Calculated properties

| Formula | Symmetry | Functional | Mean atomic volume [Å³/atom] | experiment |
|---|---|---|---|---|
| Pd<sub>4</sub>Ag<sub>3</sub>Hg | #12 | r2SCAN | 16.3 | - |
| rutile TiO<sub>2</sub> | #136 | HSE06 | 10.3 | volume 10.41 Å³/atom (diffraction) |
| SrCaCuO<sub>2</sub>I<sub>2</sub> | #104 | optB88-vdW | 23.6 | - |
| Ba2Ac2GeSe2S | Pmma | r2SCAN | 34.2 | - |
| W8ZnSi | P4/nmm | r2SCAN | 15.3 | - |
| LiAlSi<sub>2</sub>C<sub>3</sub> | #194 | r2SCAN | 10.5 | - |
| 2H-LiTaS<sub>2</sub> | - | r2SCAN+rVV10 | 15.6 | - |
| SrGe2 | P63mc | r2SCAN+rVV10 | 25.7 | SrGe2 (P-3m1): volume 25.11 Å³/atom (diffraction) |
| EuIn30SnAs32 | P-43m | r2SCAN+rVV10 | 28.5 | - |
| NaBi<sub>3</sub>O<sub>8</sub> | #65 | r2SCAN+rVV10 | 13.5 | - |
| perovskite YScO<sub>3</sub> | - | HSE06 | 12.2 | - |
| Ru2GeSi | Pmma | r2SCAN | 13.0 | - |
| AlCrO<sub>3</sub> | #155 | r2SCAN | 9.1 | - |
| Na3Ti3Mo4Si4N16 | Pm | r2SCAN | 10.4 | - |
| MgHg<sub>2</sub>ZnTe<sub>4</sub> | #121 | r2SCAN+rVV10 | 32.6 | - |
| Hf<sub>2</sub>CuSi<sub>2</sub>PSe | #129 | r2SCAN+rVV10 | 16.2 | - |